formula & space group & case & lab value & theory & remark & result \\
\hline
AlGe2Sb & I-42d & - & - & DFT-r2SCAN & without LO-TO splitting & top zone-centre optical mode 368 1/cm \\
Sc$_{5}$Al$_{3}$N$_{8}$ & Immm & - & - & DFT-r2SCAN & - & E$_{form}$ -1.77 eV/atom \\
CsRb3N6I2 & P4 & - & - & DFT-r2SCAN & - & static relative permittivity 6.1 \\
2H beta-gallium monoselenide & - & +1.5% axial strain along [1$\bar{1}$00] at fixed cross-section & unstrained GaSe (P63/mmc): smallest direct gap = 1.97 eV (powder, diffuse reflectance) & DFT (LDA) & - & calculated direct gap E$_{g}$,dir 0.662 eV \\
NaIn2GaI4 & P2/m & - & - & PET-MAD-S 1.6 (machine-learned potential) & - & Hill shear modulus 6.59 GPa; polycrystalline Young's modulus (Hill) 17.42 GPa; Poisson's ratio (Hill) 0.322; aggregate compressional wave velocity V$_{P}$ 2.357 km/s; speed of sound (shear waves, polycrystal) 1.207 km/s; Debye temperature Θ$_{D}$ from the average sound velocity 119.6 K \\
MgCdO$_{2}$ & R3m & - & - & DFT-PBEsol & - & single-crystal elastic constant C33 208.2 GPa; single-crystal elastic constant C44 22.68 GPa; Poisson's ratio (Hill) 0.380; aggregate compressional wave velocity V$_{P}$ 5.401 km/s; speed of sound (shear waves, polycrystal) 2.379 km/s; Debye temperature Θ$_{D}$ from the average sound velocity 331.9 K \\
MgYInSiO$_{6}$ & R3 & - & - & DFT (LDA) & - & direction-averaged hole mass m$_{h}$ (harmonic mean) 2.444 mₑ; Hill shear modulus 97.74 GPa; polycrystalline Young's modulus (Hill) 248.3 GPa; frequency of the highest optical mode at Γ in the computed cell 764.0 1/cm; mixing energy relative to MgY$_{2}$SiO$_{6}$ and MgIn$_{2}$SiO$_{6}$ in the R$\bar{3}$ structure 14.36 meV/atom; Poisson's ratio (Hill) 0.270 \\
SnGe$_{3}$Si$_{6}$ & Imm2 & - & - & DFT-PBEsol & - & E$_{form}$ 0.05 eV/atom \\
CuMn$_{2}$InS$_{4}$ & I$\bar{4}$2m & - & - & DFT-HSE06 & without LO-TO splitting & top zone-centre optical mode 317 1/cm \\
LiZrRuBi & F$\bar{4}$3m & - & - & SevenNet-0+D3(BJ) (machine-learned potential) & - & E$_{form}$ -0.31 eV/atom \\
YCoC & P42/mmc & - & band gap = 0 eV (a metal, no gap) & BEEF-vdW & - & calculated bandgap energy 0.00 eV \\
tantalum monoboride & Cmcm & - & - & DFT-PBEsol & - & lowest optical phonon frequency at Γ (imaginary shown as negative) 171.3 1/cm \\
Zn$_{3}$Al$_{5}$ & R$\bar{3}$m & - & - & MACE-MPA-0 (machine-learned potential) & - & mean atomic volume 16.1 Å³/atom \\
PtCoCuAl2 & Cm & - & - & PET-OMat-S (machine-learned potential) & - & frequency of the highest optical mode at Γ in the computed cell 386.2 1/cm \\
ZrNiAs & P6$_{3}$/mmc & - & - & HSE12s & - & lowest optical phonon frequency at Γ (imaginary shown as negative) 99.17 1/cm \\
Zn2BiSbO6 & R-3 & - & - & DFT-PBEsol & - & average electron effective mass 0.33 mₑ \\
phi-AgIn$_{2}$ & - & - & - & DFT-HSE06 & - & lowest optical phonon frequency at Γ (imaginary shown as negative) 52.20 1/cm \\
MgLaAuZn & Imm2 & - & - & DFT-HSE06 & - & density of states N(E) averaged over approximately E$_{F}$ ± 0.4 eV 0.470 states/eV per atom \\
hexagonal tungsten silicide & P6$_{2}$22 & +1% axial strain along [1$\bar{1}$00] at fixed cross-section & - & TASK & - & calculated direct gap E$_{g}$,dir 0.900 eV \\
LiYTe$_{2}$ & R$\bar{3}$m & - & - & DFT-HSE06 & - & calculated direct gap E$_{g}$,dir 2.841 eV \\
TaAu & P4/mmm & on the lattice of TaPt & - & DFT-HSE06 & - & density of states N(E) averaged over approximately E$_{F}$ ± 0.2 eV 0.504 states/eV per atom; mean Fermi speed 8.023 10⁵ m/s \\
Hf3TiCN3 & I4mm & - & - & PET-OMat-S (machine-learned potential) & without LO-TO splitting & top zone-centre optical mode 623 1/cm \\
ZrPd & P4/nmm & - & - & DFT-r2SCAN & doubtful & mean Fermi speed 2.952 10⁵ m/s \\
Ti2Ni2Cu2InAl & P-4m2 & on the lattice of Ti2Pt2Cu2InAl & - & DFT-r2SCAN & - & mean nearest-neighbour distance 2.652 Å; mean Ni-site bond distance (CN = 13) 2.828 Å \\
Nb$_{3}$Au$_{2}$ & I4/mmm & (001) in-plane biaxial strain of +2.4% & - & DFT-PBEsol & - & lowest optical phonon frequency at Γ (imaginary shown as negative) 93.80 1/cm \\
Mg$_{6}$Hf$_{2}$ZrIn$_{3}$ & C2/m & - & - & OFR2 & - & mean atomic volume 20.6 Å³/atom \\
Sc$_{2}$PdAg & P4/mmm & - & - & DFT-HSE06 & - & lowest optical phonon frequency at Γ (imaginary shown as negative) 89.11 1/cm \\
Ca$_{4}$AsSe$_{2}$Cl & I4/mmm & - & - & DFT-PBEsol & doubtful & static relative permittivity 13.2 \\
indium mononitride & F$\bar{4}$3m & (001) in-plane biaxial strain of -1.6% & unstrained InN (P63mc): volume = 15.39 Å³/atom (diffraction) & AM05 & - & mean atomic volume 15.8 Å³/atom \\
dihafnium silicide & I4/mcm & +1% strain applied along the [110] axis & - & DFT-PBEsol & without LO-TO splitting & top zone-centre optical mode 355 1/cm \\
GaAl$_{2}$P$_{2}$Sb & I$\bar{4}$m2 & P = 4 GPa & - & DFT-r2SCAN & - & calculated bandgap energy 1.17 eV \\
Hf2SSeTe2 & Imm2 & - & - & DFT-r2SCAN & - & mean atomic volume 28.9 Å³/atom \\